Computed values

* HfTiZn2 (P4mm): PET-MAD-S 1.6 (machine-learned potential) atomic volume 16.8 Å3/atom
* Br3Cl2IIn2Mg2 (Fmmm): hybrid DFT (HSE06) crystallographic density D_x 4.033 g/cc, nearest-neighbor distance averaged over all atoms 2.799 Å, a-axis lattice constant 9.733 Å, unit cell dimension b 10.71 Å, length of lattice vector c 11.31 Å, average distance d_avg from Br to the 2 nearest atoms 2.692 Å
* rock-salt HfN (Fm-3m), +2% biaxial strain in the (111) plane, other dimensions held: hybrid DFT (HSE06) density of electronic states g(E) within roughly 0.2 eV on either side of the Fermi level 0.274 states/eV per atom, avg. Fermi velocity v_F 11.97 10⁵ m/s, ΔE vs. the undeformed cell 17.95 meV/atom, mean in-plane stress (negative in compression) 12.02 GPa
* In2MgSe4 (I-42m): DFT (LDA) atomic volume 26.6 Å3/atom
* Fr2Rb6Te3Se (Fmm2): DD-RSH-CAM calculated smallest direct gap 3.545 eV
* Ba2HfS4 (I4/mmm), -0.75% biaxial strain in the (001) plane: DFT (r2SCAN) total (electronic + ionic) dielectric constant 28.6
* CaK2STe2Zn (Cm): DFT (LDA) atomic volume 31.0 Å3/atom
* Zr2MoPt (Fm-3m): DFT (LDA) density of electronic states g(E) within roughly 0.2 eV on either side of the Fermi level 0.450 states/eV per atom, avg. Fermi velocity v_F 4.458 10⁵ m/s
* O4Tl3V (Imm2), +1.5% uniaxial strain along [100], other dimensions held: hybrid DFT (HSE06) calculated E_gap 3.40 eV
* CuLi5 (P4/mmm): WC density of electronic states g(E) within roughly 0.2 eV on either side of the Fermi level 0.430 states/eV per atom
* BCu2GaO4 (I-4): RPA@r2SCAN formation energy -1.57 eV/atom
* Ca3Mg2Al (P4/mmm): rev-vdW-DF2 density of electronic states g(E) within roughly 0.2 eV on either side of the Fermi level 0.639 states/eV per atom
* Al3Ga2InN6 (Cm), +3% biaxial strain in the (001) plane, other dimensions held: DFT (PBEsol) (remark: without LO-TO splitting) top zone-centre optical mode 674 cm^-1
* Mg5S4Te (I-4m2): mBEEF calculated smallest direct gap 2.954 eV
* Cl6CsV (R-3): DFT (r2SCAN) (remark: doubtful) total (electronic + ionic) dielectric constant 10.2
* Ag2AlGaSe6Zn2 (P1): PET-MAD-S 1.6 (machine-learned potential) atomic volume 24.1 Å3/atom
* Ba2MgO2I2 (I4/mmm): SevenNet-0 (machine-learned potential) polycrystalline shear modulus in the Voigt-Reuss-Hill approximation 9.30 GPa, isotropic Young's modulus in the Voigt–Reuss–Hill (VRH) scheme 22.98 GPa, elastic constant C11 54.70 GPa, elastic constant C12 27.40 GPa, elastic constant C13 3.57 GPa, elastic constant C33 8.83 GPa
* InBiS2 (P2/c), on the lattice of AlBiS2: DFT (PBEsol) density of electronic states g(E) within roughly 0.2 eV on either side of the Fermi level 0.115 states/eV per atom
* Al2InN4Sc (P2/m), at 2 GPa: DFT (r2SCAN) a-axis lattice constant 5.243 Å, unit cell dimension b 3.053 Å, length of lattice vector c 5.319 Å, crystallographic density D_x 5.572 g/cc, nearest-neighbor distance averaged over all atoms 2.107 Å, minimum first-shell coordination distance d_min of Al 2.063 Å
* BaCu2Sn2 (C2/m): hybrid DFT (HSE06) softest optical mode frequency at q = 0 (negative if unstable) 73.50 cm^-1
* I2Mg (P6_3mc): HSE06+D3(BJ) atomic volume 32.2 Å3/atom [experiment: I2Mg (P-3m1): volume = 34.18 Å³/atom (150 K, diffraction)]
* H2Mg2O3 (P-3m1), -1% uniaxial strain along [11-20]: rVV10 ΔE vs. the undeformed cell 0.578 meV/atom, uniaxial stress (+ tensile, − compressive) -1.851 GPa
* BaCdRh2 (R-3m): DFT (r2SCAN) density of electronic states g(E) within roughly 0.2 eV on either side of the Fermi level 0.527 states/eV per atom
* Al3As2Ga2P3 (R3m), +0.5% biaxial strain in the (0001) plane: DFT (r2SCAN) ΔE vs. the undeformed cell 0.631 meV/atom, mean in-plane stress (negative in compression) 0.939 GPa
* AuCd2Ga (R3m): hybrid DFT (HSE06) formation energy -0.03 eV/atom
* Pt2S2Se4Zr (P3m1): rVV10 softest optical mode frequency at q = 0 (negative if unstable) 25.96 cm^-1
* Ge2Si3Sn5 (Imm2), -2.4% biaxial strain in the (100) plane: DFT (PBEsol) density of electronic states g(E) within roughly 0.2 eV on either side of the Fermi level 0.137 states/eV per atom, ΔE vs. the undeformed cell 8.308 meV/atom, mean in-plane stress (negative in compression) -1.972 GPa
* HfW3 (P4/mmm): hybrid DFT (HSE06) atomic volume 16.8 Å3/atom
* Nb2Sb3Ta (Imm2), at 1.5 GPa: HSEsol calculated E_gap 0.00 eV
* Y2ZrO3 (I4/mmm), on the lattice of Y2ZrN3: hybrid DFT (HSE06) (remark: doubtful) density of electronic states g(E) within roughly 0.2 eV on either side of the Fermi level 0.220 states/eV per atom
* Ag2GeS3TeZn (Cm): MACE-MPA-0+D3(BJ) (machine-learned potential) (remark: without LO-TO splitting) top zone-centre optical mode 334 cm^-1
* HgAl2Te4 (I-4): DFT (PBEsol) incompressibility 30 GPa